Computed values

Within PBEsol, MgNbCuNi in F-43m is found to have a volume of 14.1 Å3/atom.
Hf2ZrZn3Al6 in C2/m was studied in rev-vdW-DF2, where its volume equals 16.6 Å3/atom.
TaNb3B3C in Cm was studied in PET-OMat-S (machine-learned potential), where its volume equals 11.3 Å3/atom.
ordered Mg0.5Zn0.5O in P4/mmm was studied in PET-OMAD-S (machine-learned potential), where its volume equals 9.5 Å3/atom.
Within PBEsol, HfNiPb in F-43m is found to have a volume of 19.1 Å3/atom.
ScFeIn in I4mm was studied in PBEsol, where its volume equals 17.2 Å3/atom.
HgZn2Te3 in C2221 was studied in Stillinger-Weber (force field), where its volume equals 30.0 Å3/atom.
Ga4C3 in R-3m was studied in r2SCAN0, where its volume equals 12.1 Å3/atom.
Measurements on Au (Fm-3m) find a volume of 16.96 Å³/atom (diffraction). Within r2SCAN+SOC, Au in Fm-3m is found to have a volume of 17.4 Å3/atom.
Within HSE06, ordered HgSe0.6Te0.4 in R3m is found to have a volume of 31.8 Å3/atom.
Rh5Al3 in Cmmm was studied in vdW-DF-cx, where its volume equals 13.6 Å3/atom.
HfZrPtN in P-6m2 was studied in MACE-MPA-0 (machine-learned potential), where its volume equals 15.6 Å3/atom.
ordered Hf0.75Zr0.25O2 in C2/m was studied in GAM, where its volume equals 12.8 Å3/atom.
In the lab, LaGa2 (P6/mmm) shows a volume of 23.72 Å³/atom (293 K, diffraction). Within PBEsol, LaGa2 in P6/mmm is found to have a volume of 23.1 Å3/atom.
Within PBEsol, Y2AlN in C2/m is found to have a volume of 19.6 Å3/atom.
HfAgGa in P-6m2 was studied in PET-OMAD-S (machine-learned potential), where its volume equals 17.4 Å3/atom.
TiMoAl in P63/mmc was studied in SCAN+rVV10, where its volume equals 15.5 Å3/atom.
Within PBEsol0+SOC, ordered HgS0.5Te0.5 in P3m1 is found to have a volume of 28.9 Å3/atom.
Gd3GaO in Pm-3m (-1.2% uniaxial strain along [001]) was studied in r2SCAN (remark: not the ground state), where its volume equals 21.5 Å3/atom.
CsAgSe in P63/mmc was studied in r2SCAN, where its volume equals 32.6 Å3/atom.
Within SevenNet-l3i5 (machine-learned potential), ZrRuAg2 in I4/mmm is found to have a volume of 17.8 Å3/atom.
SiGe4C in P3m1 (+1.5% uniaxial strain along [1-100]) was studied in HSE06, where its volume equals 18.8 Å3/atom.
Within rVV10, YSeI in Pmmn (-3% biaxial strain in the (001) plane) is found to have a volume of 34.5 Å3/atom.
NaInTiF6 in P312 was studied in PBEsol, where its volume equals 17.1 Å3/atom.
Within LDA, KAgBiCl6 in C2 is found to have a volume of 28.1 Å3/atom.
Ca2MgS3 in P-3m1 was studied in PBEsol, where its volume equals 20.6 Å3/atom.
Within optB88-vdW, Ba2Zn2SiPb in Amm2 is found to have a volume of 31.1 Å3/atom.
Within r2SCAN+D3(BJ), MgTl2Te4 in R-3m is found to have a volume of 35.2 Å3/atom.
In the lab, Ti2N (I41/amd) shows a volume of 12.58 Å³/atom (diffraction). Within r2SCAN+rVV10, Ti2N in P-3m1 is found to have a volume of 12.3 Å3/atom.
B2NAs in Pmn21 was studied in HSE06, where its volume equals 9.4 Å3/atom.
PbIrF6 in R-3 was studied in HISS (remark: doubtful: it relaxed to a cell whose proportions differ from the given one's by over 8%), where its volume equals 19.1 Å3/atom.
Within r2SCAN, In2GaNAs2 in P3m1 is found to have a volume of 21.9 Å3/atom.